Computed values

## Rh3Sn4 in R-3m, (10-11) surface, 10.5 Å film
GGA-PBEsol results
vacuum work function: 4.30 eV

## Ba2Si3 in #63
GGA-PBEsol results
heat of formation: -0.46 eV per atom

## Co (0001) surface in #166, 6.7 Å thick film
r2SCAN+rVV10 results
remark: doubtful
spin polarisation near the Fermi level: -55.45 %

## KPZn in #194
HSE results
volume: 24.7 Å^3/atom
observed: volume = 24.48 Å³/atom (diffraction)